DFT results

Q: What does DFT-r2SCAN give for the (110) surface of Ta$_3$Mo$_4$Cr [P4/mmm] (6.7 Å film)?
A: The surface energy is 3.0 J/m^2.

Q: What does optB88-vdW give for LuNiGa$_2$ [Cmcm] (remark: doubtful: it includes the strain energy of another functional's geometry)?
A: The E$_f$ is -0.6 eV atom⁻¹.

Q: What does v2-sregTM give for N substituting for C (site 1 of 2) in Hf4C3O [Cmmm] (1 in 12)?
A: The DOS within ~0.4 eV of E$_F$ is 0.228 states/eV per atom.

Task: estimate the DFT-PBEsol result for an iron atom occupying a platinum lattice site (3-fold site) in Pt$_2$Pd$_4$GeSi$_2$ [P1] (1 in 6).
Answer: ΔE$_{sub}$ 1.2 eV

Task: estimate the DFT-HSE06 result for a potassium atom occupying a cesium lattice site (site 2 of 2) in Cs$_3$As$_2$Cl$_9$ [P-3m1] (16.7% K).
Answer: calculated largest energy gap near the Fermi level 3.434 eV and calculated electronic gap between occupied and empty levels 3.434 eV

Q: What does optPBE-vdW give for NpH$_3$ [P-3m1]?
A: The DOS within ~0.4 eV of E$_F$ is 0.884 states/eV per atom and the max. atomic spin moment m$_s$ is 3.505 Bohr magnetons.

Task: estimate the r2SCAN+rVV10 result for the (100) surface of Pt$_2$GeSi [Pmma] (7.3 Å film).
Answer: DOS within ~0.2 eV of E$_F$ 0.246 states/eV per atom

Q: What does DFT-r2SCAN give for an iodine atom occupying a tellurium lattice site (site 3 of 4) in HgZn$_2$SeTe$_2$ [Cm] (25% I)?
A: The unit cell dimension a is 22.46 Å, the b-axis length is 4.369 Å, the c lattice constant is 7.839 Å, the mean dopant-site bond length (CN = 4) is 3.045 Å and the relative variation of the volume per atom is 5.276 %.

Task: estimate the DFT-PBEsol result for Zr6TiBi2 [P31m].
Answer: DOS within ~0.4 eV of E$_F$ 0.828 states/eV per atom

Q: What does DFT (LDA) give for a bromine atom occupying a phosphorus lattice site in La$_4$GePTe$_2$ [P2/m] (1 in 4) (remark: doubtful: it includes the strain energy of another functional's geometry)?
A: The ΔE$_{sub}$ is -0.5 eV.

Task: estimate the DFT-HSE06 result for a rubidium atom occupying a potassium lattice site (site 1 of 2) in K$_3$Ta$_2$PbO$_9$ [P-3m1] (1 in 6).
Answer: DOS within ~0.4 eV of E$_F$ 0.394 states/eV per atom

Q: What does DFT-r2SCAN give for RePtFe$_2$ [C2/m] (remark: not the ground state; doubtful: it includes the strain energy of another functional's geometry)?
A: The ΔE$_{mix}$ vs. Pmma ReFe and Pmma PtFe is 159.5 meV atom⁻¹.

Task: estimate the DFT-HSE06 result for the (110) surface of Nb$_5$Ru [P4/mmm] (9.1 Å film).
Answer: workfunction 4.5 eV

Q: What does DFT-r2SCAN give for the (11-20) surface of Hf$_4$C$_2$AsTe [P-6m2] (6.9 Å film)?
A: The surface energy is 1.9 J/m^2.

Task: estimate the DFT-r2SCAN result for a neutral Sb vacancy (4-fold site) in Sr2Ni4SnSb3 [P-4m2] (30-atom cell).
Answer: average outward relaxation of the first-neighbor shell around the defect 0.152 Å and maximum host-atom displacement 0.160 Å

Q: What does PBEsol+D3 give for Se substituting for P (site 2 of 2) in Hg2Ge2P3As [C2] (1 in 12) (remark: doubtful: it includes the strain energy of another functional's geometry)?
A: The ΔE$_{sub}$ is 0.2 eV.

Task: estimate the DFT (LDA) result for CdHgV$_2$O$_6$ [P1].
Answer: calculated E$_{gap}$ 0.9 eV

Task: estimate the sX-LDA result for the (110) surface of CsBr2 [I4/mmm] (13.8 Å film).
Answer: calculated E$_{gap}$ 2.9 eV

Task: estimate the DFT-HSE06 result for a magnesium atom occupying a barium lattice site in Ba$_2$LaTaO$_6$ [R-3] (1 in 6).
Answer: unit cell dimension a 6.041 Å, c lattice constant 14.74 Å, mean dopant-site bond length (CN = 3) 2.260 Å and relative variation of the volume per atom -3.609 %

Q: What does DFT-r2SCAN give for the (101) surface of BaIr$_2$Sn$_2$ [I4/mmm] (8.3 Å film)?
A: The surface energy is 0.9 J/m^2.

Task: estimate the DFT-r2SCAN result for the (11-20) surface of mitrofanovite Pt$_3$Te$_4$ (8.0 Å film).
Answer: average nearest-neighbor distance 2.599 Å, distance between the top and bottom atomic planes of the slab 6.347 Å and shortest interatomic contact 2.574 Å

Task: estimate the DFT (LDA) result for Ru$_2$Co [P-3m1].
Answer: DOS within ~0.2 eV of E$_F$ 1.290 states/eV per atom, average Fermi velocity 4.033 10⁵ m/s, spin polarisation in the vicinity of the Fermi level 0.08 % and max. atomic spin moment m$_s$ 0.547 Bohr magnetons

Task: estimate the DFT-r2SCAN result for KZnInCl$_6$ [C2].
Answer: V/N 28 Å³/atom

Q: What does DFT-r2SCAN give for the (110) surface of LiCl [P4$_2$/mnm] (11.6 Å film)?
A: The calculated min. direct gap is 4.858 eV.
As measured, bulk LiCl (Fm-3m) has a band gap of 9.4 eV.

Q: What does DFT-r2SCAN give for the (101) surface of Zr$_5$Ru$_4$Ni [P4/mmm] (9.5 Å film) (remark: doubtful)?
A: The DOS within ~0.2 eV of E$_F$ is 0.716 states/eV per atom.

Q: What does rVV10 give for a sheet of 2H-NbTe2 [P63/mmc] (3 layers)?
A: The energy of cleavage is 0.6 J/m^2.

Q: What does DFT-PBEsol give for the (100) surface of PdCuGa [I4mm] (6.2 Å film)?
A: The calculated E$_{gap}$ is 0.0 eV.

Q: What does DFT-PBEsol give for a (100) film of MgMnGe (about 8 Å thick, with In for the outermost Mg)?
A: The workfunction is 4.5 eV.

Q: What does DFT-PBEsol give for Y$_4$SnC$_2$Bi [P-6m2]?
A: The DOS within ~0.2 eV of E$_F$ is 0.379 states/eV per atom, the shear modulus (VRH average) is 49.63 GPa, the Hill Young's modulus E$_H$ is 124.5 GPa, the C11 is 155.4 GPa, the C12 is 52.07 GPa and the C13 is 47.22 GPa.

Task: estimate the DFT-r2SCAN result for Pb$_5$SSe$_3$Te [I4mm].
Answer: m$_e$* 0.44 m_e

Task: estimate the HISS result for a two-dimensional crystal of InSe$_3$ [P1] (1 layer).
Answer: calculated min. direct gap 2.298 eV

Q: What does HSE12s give for the (11-20) surface of Cs$_2$KI$_3$ [P-3m1] (10.5 Å film)?
A: The ionization energy is 5.9 eV.